Formula, Space group, System, expt., Method, Remark, Calculated E_gap [eV]
CuTlSe, P4/nmm, -, "CuTlSe (P4/nmm): band gap = 0.56 eV (polycrystal, doped, Arrhenius fit of Hall carrier density)", HSE06 hybrid DFT, -, 0.43
L12 Pt3Co, -, "(111)-oriented surface, film 6.6 angstroms in thickness", -, optB88-vdW, -, 0.00
LiCNS, Pnma, "(010) surface, 5.4 Å film", -, N12-SX, "doubtful: the cells may differ in a second way, such as a distortion that only some of them made, so their differences needn't come from the stated change", 5.11
Pt2Fe, P-62m, -, -, DFT (PBEsol), -, 0.00
Ca4La2As3O2, I4/mmm, -, -, HSE06 hybrid DFT, -, 0.00
BaSbO2Cl, Cmcm, "(100)-oriented surface, film 5.8 angstroms in thickness", -, EV93, -, 2.49
Ir2Fe2O7, Fd-3m, -, -, HSE06 hybrid DFT, not the ground state; doubtful, 0.00
FeHfScMg, P4mm, "(110)-oriented surface, film 8.6 angstroms in thickness", -, HSE06 hybrid DFT, -, 0.00
IrCoGe2, Fm-3m, "(110) surface, 4.2 Å film", -, r2SCAN meta-GGA, -, 0.00
Ga2Rh2RuMn, Cm, -, -, HSE12s, -, 0.00
PdPtTe2Se2, P2_1/c, "(010)-oriented surface, film 6.5 angstroms in thickness", -, TASK, -, 0.30
CuAu4Pd3, C2/m, "(010)-oriented surface, film 6.0 angstroms in thickness", -, r2SCAN+SOC, -, 0.00
WVNb2, Fm-3m, "(110)-oriented surface, film 4.5 angstroms in thickness", -, HSE12s+SOC, -, 0.00
FeB, Cmcm, "(100) surface, 4.2 Å film", "bulk FeB (Pnma): band gap = 0 eV (a metal, no gap)", HSE06 hybrid DFT, -, 0.00
Ru6V5Mg, -, "(001)-oriented slab, around 13 Å thick, {110} surface in the parent cubic setting, substitutional Ni on the outermost Ru sites", -, DFT (PBEsol), -, 0.00
Pd18W2MgLi3, I4mm, -, -, HSE06 hybrid DFT, -, 0.00